How well do first-principles methods describe Gd2RhSi3 (P63/mmc)?

Lattice constant a
- calculated, PBE+U: 8.213 Å
- expt.: 8.112 Å

Lattice constant c
- calculated, PBE+U: 8.068 Å
- expt.: 7.976 Å